We ran DFT (r2SCAN) on MgPbC₄N₄S₄ in I4̄, no. 82 (lattice fixed to that of MgHgC₄N₄S₄) and found that its mean nearest-neighbour distance is 1.485 Å and its mean distance d_avg of the 4 nearest atoms from the Pb site is 2.886 Å.
When In₂Sn in C2/m, no. 12 is calculated with DFT (r2SCAN) (remark: without LO-TO splitting), the highest Γ-point phonon frequency is 109 cm⁻¹.
When LaScPt₂Ge₂ in P3̄m1, no. 164 is calculated with DFT (PBEsol), the lowest zone-center optical phonon frequency (negative if imaginary) is 56.02 cm⁻¹.
When rock-salt CaO in Fm-3m (+5.4% shear strain between [110] and [001]) is calculated with r²SCAN-L, the strain energy is 9.940 meV atom⁻¹ and the shear stress τ is 4.275 GPa.
We ran DFT (PBEsol) on Pb6CdS7 in I4/mmm (remark: without LO-TO splitting) and found that its highest Γ-point phonon frequency is 283 cm⁻¹.
We ran hybrid DFT (HSE06) on SrCa₃Zn₆Ga₂ in R3m, no. 160 and found that its calculated VBM–CBM gap is 0.00 eV.
When unstrained As2Se3 (C2/m) is measured, the volume is 23.13 Å³/atom (diffraction). When As₂Se₃ (arsenic selenide) in C2/m, no. 12 (ε_[100] = -1.5%, uniaxial) is calculated with r²SCAN+D3(BJ), the average volume per atom is 23.7 Å3/atom.
When BaAu₂HfSe₃S in P1, no. 1 (lattice fixed to that of BaAg₂HfSe₃S) is calculated with DFT (PBEsol) (remark: doubtful), the static dielectric constant is 14.8.
We ran DFT (PBEsol) on IrPd₂Al₄ in Cmmm, no. 65 and found that its electronic density of states near the Fermi level (within about 0.2 eV) is 0.291 states/eV per atom, its arithmetic mean of the Voigt and Reuss shear moduli is 75.00 GPa, its aggregate Young's modulus Y (VRH) is 195.1 GPa, its isotropic Poisson ratio (VRH) is 0.300, its v_L (polycrystal) is 5.715 km s⁻¹ and its isotropic aggregate V_S is 3.052 km s⁻¹.
When InGaAlBAsN3 in P1 is calculated with DFT (PBEsol), the ΔH_f is -0.28 eV atom⁻¹.
When Sr₃Hg₂Mg₂P₄ in P3̄m1, no. 164 is calculated with PET-OMAD-S (machine-learned potential), the elastic stiffness c44 is 37.60 GPa, the isotropic Poisson ratio (VRH) is 0.258, the v_L (polycrystal) is 4.166 km s⁻¹, the isotropic aggregate V_S is 2.378 km s⁻¹ and the Debye temperature (elastic) is 272.8 K.
We ran r²SCAN+D3(BJ) on Be₆S₅O in P31m, no. 157 (+0.8% biaxial strain parallel to (0001)) and found that its average volume per atom is 12.9 Å3/atom.